GGA-PBEsol gives IrGe$_2$ (Fm$\bar{3}$m, cubic) a density of states within about 0.2 eV of the Fermi level of 0.407 states/eV per atom, a shear modulus (Hill average) of 25.62 GPa, a Young's modulus (Hill average) of 72.90 GPa, an elastic constant C11 of 186.9 GPa, an elastic constant C12 of 142.3 GPa and an elastic constant C44 of 28.14 GPa.
r²SCAN+SOC gives NbZn$_6$Sn (P4/mmm, tetragonal) a density of states within about 0.2 eV of the Fermi level of 0.380 states/eV per atom.
r²SCAN predicts that ordered AlP$_{0.75}$Sb$_{0.25}$ (I$\bar{4}$2m, tetragonal) has a density of 2.978 g/cm³, a mean distance to the nearest neighbour of 2.411 Å, a lattice constant a of 5.652 Å, a lattice constant c of 11.27 Å and a mean distance from the Al site to its 4 nearest neighbours of 2.448 Å.
GGA-PBEsol predicts that CTiV (P3m1) (1 + 1 superlattice) has a density of 5.308 g/cm³, a mean distance to the nearest neighbour of 2.042 Å, a lattice constant a of 2.930 Å, a lattice constant c of 4.664 Å, a mean distance from V to its 3 nearest neighbours of 2.013 Å and a mean distance from Ti to its 3 nearest neighbours of 2.099 Å.
AK13 gives Cs$_2$Sb$_2$STe$_3$ (P1, triclinic) (remark: doubtful) a mean electron effective mass of 1.01 electron masses.
rev-vdW-DF2 gives Pb5Ge4Si3 (P3m1) a density of states within about 0.4 eV of the Fermi level of 0.307 states/eV per atom.
r²SCAN gives HfCo2ZnGe2 (P-3m1) a volume of 14 Å³ per atom.
HSE gives wurtzite BeSe (under +1.5% shear between [1$\bar{1}$00] and [11$\bar{2}$0]) a calculated band gap of 4.1 eV. Measurements on unstrained BeSe (adamantine, F-43m) find a band gap of 4.3 eV (300 K).
vdW-DF-cx predicts that SiO$_2$ (P$\bar{3}$m1, trigonal) (remark: without LO-TO splitting) has a highest zone-center phonon frequency of 834 cm⁻¹. When SiO2 (rutile (stishovite), P42/mnm) is measured, the highest zone-centre phonon is 967 cm⁻¹ (Raman scattering).
HSE gives NbGa (Cmcm, orthorhombic) (under biaxial strain of -1.5% in the (010) plane, other dimensions fixed) a mean Fermi velocity of 4.953 10⁵ m/s, an energy relative to the unstrained cell of 9.790 meV/atom and a mean in-plane stress, positive in tension of -6.617 GPa.
GGA-PBEsol predicts that CsKPdH2 (I4mm) has a formation energy of -0.2 eV per atom.
rev-vdW-DF2 gives Sn5SSe2Te2 (I4mm) a volume of 29 Å³ per atom.
HSE gives CsAlH$_2$ (Cmcm, orthorhombic) a volume of 24 Å³ per atom.
DFT-LDA gives Y3Ru2Ga (P4/mmm) (remark: doubtful: it includes the strain energy of another functional's geometry) a formation energy of -0.4 eV per atom.
PET-OMAD-S (machine-learned potential) gives TaW (Cmmm) a bulk modulus of 232 GPa.
DFT-LDA predicts that MgZnGeO$_4$ (Cmc2$_1$, orthorhombic) has a mean electron effective mass of 0.27 electron masses.
PET-OMat-S (machine-learned potential) gives Ti$_2$Pt$_2$NiCuAl$_2$ (P$\bar{4}$m2, tetragonal) (pressurized to 10 GPa) a volume of 14 Å³ per atom.
GGA-PBEsol gives Sc$_2$GeN (P6$_3$/mmc, hexagonal) a formation energy of -1.4 eV per atom.
r²SCAN gives CaAu$_3$SnGe (P$\bar{6}$m2, hexagonal) a lowest optical phonon at the zone centre (negative if imaginary) of -39.83 cm⁻¹.
HISS predicts that Zn3ScAlS6 (R3m) has a calculated band gap of 1.1 eV.
HSE predicts that Ba$_4$In$_2$AlGaO$_{10}$ (Imm2, orthorhombic) has a calculated band gap of 3.2 eV.
GGA-PBEsol gives Pb$_4$Cd$_2$Se$_5$S (C2/m, monoclinic) (remark: doubtful: it relaxed to a cell whose proportions differ from the given one's by over 8%) a volume of 26 Å³ per atom.
HSE12 gives L12 VRh$_3$ (under uniaxial strain of +1.5% in the [111] direction, other dimensions fixed) a lowest optical phonon at the zone centre (negative if imaginary) of 92.37 cm⁻¹.
vdW-DF predicts that MgY$_2$Cu (P4mm, tetragonal) (remark: doubtful: it includes the strain energy of another functional's geometry) has a formation energy of -0.1 eV per atom.
r²SCAN predicts that Ba$_3$Br$_5$Cl (Amm2, orthorhombic) has a mean electron effective mass of 0.58 electron masses.
HSE06+D3 predicts that SeO$_2$ (Pmc2$_1$, orthorhombic) (uniaxial [010] strain of +1%) has a lattice constant a of 5.069 Å, a lattice constant b of 4.546 Å, a lattice constant c of 7.772 Å, a density of 4.115 g/cm³, a mean distance to the nearest neighbour of 1.675 Å and a shortest distance from O to its first shell of neighbours of 1.616 Å. As measured, unstrained SeO2 (selenolite, P42/mbc) has a density of 4.162 g/cm³.
HSE06+D3(BJ) gives Sc3BiSe4Cl4 (Cm) a calculated band gap of 2.8 eV.
r²SCAN predicts that TiCoBi (F-43m) has a calculated smallest direct gap of 1.746 eV.
r²SCAN gives MgGaAlSeS$_2$Te (P1, triclinic) (under biaxial strain of +0.8% in the (001) plane) a lattice constant a of 5.720 Å, a lattice constant b of 5.977 Å, a lattice constant c of 6.555 Å, a density of 3.613 g/cm³, a mean distance to the nearest neighbour of 2.370 Å and a shortest distance from S to its first shell of neighbours of 2.267 Å.
HSE predicts that hexagonal GeSe has a calculated smallest direct gap of 0.416 eV. Experiment gives GeSe (orthorhombic layered, Pnma) a smallest direct gap of 1.21 eV (300 K, photoreflectance).
GGA-PBEsol gives Ni$_2$CuAl (Pmmm, orthorhombic) (remark: without LO-TO splitting) a highest zone-center phonon frequency of 336 cm⁻¹.
r²SCAN predicts that BeInAlTe$_2$Se$_2$ (C2, monoclinic) has a longitudinal speed of sound in a polycrystal of 3.881 km/s, a transverse speed of sound in a polycrystal of 2.219 km/s and an elastic Debye temperature of 242.8 K.